DFT results

| crystal | symmetry | case | measured | method | remark | result |
|---|---|---|---|---|---|---|
| monoclinic K2Ga2As3 | P21/c | uniaxial strain ∥ [100]: +1.5% | - | DFT-LDA | - | effective mass of electrons 0.13 m₀ |
| InAlSb2 | P3m1 | - | - | AK13 | - | harmonic mean of the directional hole effective masses 0.200 m₀ |
| B2 RuGa | Pm-3m | (001) biaxial strain, ε = +0.75% | - | GW (G0W0@PBEsol) | - | N(E) within ~0.2 eV of EF 0.864 states/eV per atom; mean Fermi velocity ⟨vF⟩ 5.163 10⁵ m/s |
| monoclinic Hg3Bi2S2Cl8 | C2/m | (100) biaxial strain, ε = +1.6% | unstrained Hg3Bi2S2Cl8 (C2/m): volume = 26.40 Å³/atom (293 K, diffraction) | rev-vdW-DF2 | - | cell volume per atom 27.3 Å³ per atom |
| tetragonal Ti5Co4Al | P4/mmm | (110) biaxial strain, ε = -3% | - | PET-OMat-S (machine-learned potential) | - | cell volume per atom 13.4 Å³ per atom |
| 1T-NbS2 | P-3m1 | at 1 GPa | - | HSE06+D3(BJ) | - | N(E) within ~0.2 eV of EF 0.417 states/eV per atom; mean Fermi velocity ⟨vF⟩ 6.113 10⁵ m/s |
| Cu2AuIn | P4/mmm | - | - | PET-OMat-S (machine-learned potential) | - | lowest Γ-point phonon frequency excluding acoustic modes (imaginary reported as negative) 59.86 cm-1 |
| rhombohedral ordered Ga0.875Al0.125P0.5As0.5 | R3m | - | - | r2SCAN meta-GGA | - | harmonic mean of the directional hole effective masses 0.201 m₀ |
| trigonal HfMn3Zn8 | P3m1 | - | - | DFT (PBEsol) | - | total magnetic moment per atom 0.72 μ_B/atom |
| orthorhombic MoAu2 | Cmcm | with the lattice vectors of MoPd2 | - | r2SCAN meta-GGA | - | N(E) within ~0.2 eV of EF 0.748 states/eV per atom |
| triclinic ordered Li2BiAlSe1.5S2.5 | P1 | - | - | DFT (PBEsol) | - | mass per unit volume 4.001 g/cm3; mean nearest-neighbour (NN) spacing 2.373 Å; unit-cell parameter a 6.553 Å; unit cell dimension b 7.402 Å; c-axis length 8.317 Å; mean Bi-site bond distance (CN = 4) 2.737 Å |
| monoclinic FePt2Co6 | C2/m | - | - | r2SCAN meta-GGA | - | heat of formation -0.05 eV per atom |
| Pb4S3 | R-3m | - | - | HSE06 hybrid DFT | - | calculated band gap 0.00 eV |
| orthorhombic Li3La3Pd2PtSi3 | Imm2 | with the lattice vectors of Li3Sc3Pd2PtSi3 | - | r2SCAN meta-GGA | - | mean nearest-neighbour (NN) spacing 2.644 Å; mean La-site bond distance (CN = 8) 2.677 Å |
| Mo6SnGe | P4/mmm | - | - | rMS-RPBEl | - | N(E) within ~0.2 eV of EF 0.898 states/eV per atom |
| monoclinic PbGeAs2O8 | C2/m | - | - | HSE06 hybrid DFT | - | calculated lowest direct band-gap energy E_dir 5.136 eV |
| tetragonal ordered Ba0.5Sr0.5Se0.75Te0.25 | I4/mmm | external pressure of 8 GPa | - | r2SCAN meta-GGA | - | calculated lowest direct band-gap energy E_dir 1.814 eV |
| monoclinic Ca2ScIn3O8 | Cm | - | - | DFT (PBEsol) | doubtful | harmonic mean of the directional hole effective masses 2.420 m₀ |
| monoclinic SnPb2STe2 | C2/c | - | - | HSE12 | doubtful: it includes the strain energy of another functional's geometry | relative energy E_rel (reference: Imm2 ordering) 6.669 meV per atom |
| tetragonal TiFeN | P4/nmm | - | - | AM05 | - | total magnetic moment per atom 0.75 μ_B/atom |
| trigonal Nb2CN | P-3m1 | - | - | r2SCAN meta-GGA | - | cell volume per atom 10.9 Å³ per atom |
| trigonal Ir2Ni | P-3m1 | (11-20) biaxial strain, ε = +1.5% | - | MACE-MPA-0 (machine-learned potential) | - | energy relative to the unstrained structure 10.46 meV per atom; half-trace of the in-plane stress tensor (compression negative) 8.076 GPa |
| EuBr3 | Cmcm | - | - | TASK | - | total magnetic moment per atom 1.50 μ_B/atom |
| monoclinic C12H16CdN2O8 | C2/m | external pressure of 3 GPa | C12H16CdN2O8 (C2/m) at ambient pressure: volume = 9.86 Å³/atom (293 K, diffraction) | r²SCAN+D3(BJ)-ATM | - | cell volume per atom 8.4 Å³ per atom |